First-principles data

Ca4Pd7Ge6 (I4/mmm) by r2SCAN => heat of formation -0.72 eV per atom
SnS (C2/m) by HSE06+D3 => heat of formation -0.52 eV per atom [measured: SnS (Pnma): formation enthalpy = -100 kJ/mol]